First-principles data

formula	symmetry	case	method	remark	average volume per atom [Å3/atom]	observed
CuCdAlTe3	Cm, monoclinic	-	r2SCAN	-	29.8	-
Cs2NiTeO6	P-3m1	-	PBEsol	-	18.1	-
Zr2Ta3NbN2	P4mm, tetragonal	(001)-plane biaxial strain: -0.8%	r²SCAN+SOC	-	15.2	-
MnFeAu4Pd3	P1, triclinic	-	PET-OMat-S (machine-learned potential)	-	16.1	-
VTe3	P2_1/m, monoclinic	-	rev-vdW-DF2	-	26.2	-
Ti5Sn	Cmmm	-	HISS	-	17.7	-
Sc4AsTeSeS	P2/m, monoclinic	-	PBEsol	-	20.2	-
HfPdMn	I4mm, tetragonal	-	r2SCAN	not the ground state	16.9	-
Ag3AsO4	P-43n, cubic	at a pressure of 2 GPa	PBEsol	-	13.8	Ag3AsO4 (P-43n) at ambient pressure: volume 14.31 Å³/atom (diffraction)
Ti2TaCu	I4/mmm	-	PET-OMat-S (machine-learned potential)	-	16.2	-
LiTlO	Pmmn, orthorhombic	-	MACE-MPA-0+D3(BJ) (machine-learned potential)	-	18.3	-
FeRu5Si4	P4/mmm, tetragonal	-	r²SCAN+rVV10	not the ground state	12.4	-